DFT results

Task: estimate the DFT-HSE06 result for F3 Li1 Pb1 [Pnma, no. 62].
Answer: calculated energy band gap 5.51 eV

Experimentally, TiSb2 (I4/mcm) has a volume of 21.42 Å³/atom (293 K, diffraction).
Q: What does r2SCAN+rVV10 give for TiSb2 [Pnma]?
A: The atomic volume is 21.7 Å³ per atom.

Q: What does DFT-r2SCAN give for Bi7 O32 Pb1 V8 [P1, no. 1]?
A: The magnetization M is 0.00 μ_B/atom.

Q: What does DFT-HSE06 give for Li3 Nb1 S4 [P4̄3m, no. 215]?
A: The calculated smallest direct gap is 4.08 eV.